r2SCAN predicts that Br₄KRb₂Tl (P2/m) has a V/N of 39.1 Å3/atom. r2SCAN predicts that Al₂BaSe₄ (I422) has a formation energy per atom of -1.52 eV atom⁻¹. PBEsol gives magnesium selenate (I4̄) a V/N of 18.8 Å3/atom. MACE-MPA-0 (machine-learned potential) predicts that Au₃Pt₂ (R3̄m) has a V/N of 16.9 Å3/atom. r2SCAN+rVV10 predicts that AsGaNSb (Pmn2₁) has a V/N of 19.5 Å3/atom. WC predicts that PbBiO2I (I4mm) has a calculated bandgap energy of 1.72 eV. In the lab, PbBiO2I (alloy, I4/mmm) shows a band gap of 2.34 eV (optical absorption). r2SCAN predicts that Si₂TaTi₃ (Cmmm) has a V/N of 15.4 Å3/atom. LDA predicts that Al₃As₂P (Imm2) (at a pressure of 2 GPa) has a V/N of 21.1 Å3/atom. HSEsol predicts that Co₃Fe₂Sn (P3̄m1) (same cell size and shape as Fe₂Co₃Ge) has an average DOS within approximately ±0.2 eV of the Fermi level of 0.107 states/eV per atom, a spin polarization near the Fermi level of 99.96 % and a maximum spin magnetic moment on a single atom of 3.298 μ_B. LAK predicts that Lu4C2SbAs (P-6m2) has an average DOS within approximately ±0.2 eV of the Fermi level of 0.237 states/eV per atom. WC predicts that Na2CuAg3Cl6 (C2) (-3.6% biaxial strain in the (100) plane, other dimensions held) has a calculated bandgap energy of 1.05 eV. HSE06 predicts that CdLaSi₂ (P3̄m1) has a formation energy per atom of -0.40 eV atom⁻¹. r2SCAN+rVV10 gives Cd3MgS3Te (R3m) a formation energy per atom of -0.92 eV atom⁻¹. HSE06 gives Au₃Pd (Fmmm) a calculated bandgap energy of 0.00 eV. LDA gives MoFe3Si2 (P4/mmm) (-0.8% uniaxial strain along [001]) an average DOS within approximately ±0.2 eV of the Fermi level of 0.516 states/eV per atom, an E(ε) − E(0) of 0.751 meV/atom and a uniaxial tensile stress (negative in compression) of -2.701 GPa. r2SCAN predicts that barium aluminum niobate (P4/mmm) has a calculated min. direct gap of 1.110 eV.